crystal & symmetry & system & expt. & theory & result \\
\hline
AlReO₄ & C2/m, monoclinic & - & - & r2SCAN, for its lowest face & surface energy 0.83 J m⁻²; electron work function 6.13 eV \\
Al₄Ge₃O₁₂ & C2/m, monoclinic & - & - & DFT (r2SCAN) & E_f -2.6 eV/atom \\
KHf₁₂B₁₆Bi₇ & R3m, rhombohedral & - & - & r2SCAN+rVV10 & elongation of the equilibrium crystal shape 1; Wulff shape flatness 6.44; dominant facet family's share of the equilibrium crystal shape (ECS) area 75 %; Wulff-averaged surface energy 0.60 J m⁻²; 5 nm particle formation energy -0.643 eV/atom; sphericity (Wulff construction) 0.56 \\
TiTaP₂ & R3̄m, rhombohedral & (0001) surface & - & DFT (r2SCAN) & specific surface energy 0.6 J m⁻² \\
Na2Si2O5 & Cmme & - & Na2Si2O5 (P21/c): volume = 12.80 Å³/atom (diffraction) & DFT (r2SCAN) & volume 14 Å3/atom \\
NaMnFeO₄ & Pmmn, orthorhombic & - & - & DFT (r2SCAN) & shear modulus 44 GPa; Young modulus 114 GPa \\
La₂Zn₄ThO₄S₅ & P4̄m2, tetragonal & - & - & DFT (r2SCAN) & net magnetization 0.0 Bohr magnetons per atom \\
Na₃TlF₆ & P2₁/c, monoclinic & - & - & r2SCAN+rVV10 & bulk modulus 45 GPa \\